Calculated properties

Crystal  Symmetry  System  Theory  Remark  Result  measured
MgZnO2  P-6m2  -  GLLB-SC  -  calculated smallest direct gap 3.798 eV  MgZnO2 (alloy, P63mc): band gap = 4.5 eV (film)
Al4HfZrC5  R3m  Al-site Sn (site 1 of 4), 1 in every 12 substituted  rev-vdW-DF2  doubtful: it includes the strain energy of another functional's geometry  substitution energy 2.62 eV  -
(11-20)-oriented Ti2Sn surface  P63/mmc  slab thickness = 9.4 Å  PET-OMAD-S (machine-learned potential)  -  surface energy 1.48 J/m²  -
(11-20)-oriented HfZrNi2Sn2 surface  R3m  slab thickness = 4.2 Å  DFT-PBE  -  electron affinity 3.52 eV  -
ZrCo2  Fd-3m  -  DFT (LDA)  -  density of states within about 0.4 eV of the Fermi level 1.243 states/eV per atom  -
(11-20)-oriented Mg3ZnO4 surface  R-3m  slab thickness = 7.6 Å  DFT-PBE  -  ionization potential 4.65 eV  -
(1 1 1)-oriented MoCo3 surface  Pm-3m  slab thickness = 8.2 Å  DFT-PBE  -  density of states within about 0.2 eV of the Fermi level 1.143 states/eV per atom; spin polarisation near the Fermi level -33.28 %; largest spin moment on one atom 0.607 μB  -
Al2In2PAs2Sb  Pmm2  -  PBEsol+D3(BJ)  -  formation energy -0.18 eV per atom  -
(10-10)-oriented wurtzite cadmium selenide surface  -  slab thickness = 15.2 Å  MS2  doubtful: it includes the strain energy of another functional's geometry  surface energy 0.30 J/m²  -
MoVS2Se2  P-6m2  neutral S-on-Mo antisite, 24-atom cell, from the pure elements  rev-vdW-DF2  -  formation energy 5.51 eV  -
rhombohedral bismuth selenide  R-3m  two-dimensional crystal, 1 monolayer  r2SCAN+D3(BJ)  -  mean electron effective mass 0.13 electron masses  -
(11-20)-oriented TaMoN2 surface  P63/mmc  slab thickness = 4.4 Å  DFT-PBE  -  density of states within about 0.2 eV of the Fermi level 0.805 states/eV per atom  -
HfTiH4  R-3m  -  PET-MAD-S 1.6 (machine-learned potential)  -  lowest optical phonon at the zone centre (negative if imaginary) 146.7 cm⁻¹  -
VCrBr6  -  two-dimensional crystal  DFT-PBEsol  -  calculated band gap 0.00 eV  -
PtSeTe  P3m1  neutral Te vacancy, 27-atom cell  r2SCAN+D3(BJ)  -  mean outward shift of the defect site's first shell of neighbours 0.032 Å; largest shift of a host atom 0.120 Å  -
CsCl-type YCu  -  -  DFT-PBEsol  -  lattice constant a 3.424 Å; density 6.308 g/cm³; mean distance to the nearest neighbour 2.965 Å; mean distance from Y to its 8 nearest neighbours 2.965 Å  a = 3.476 Å (CsCl type, 298 K)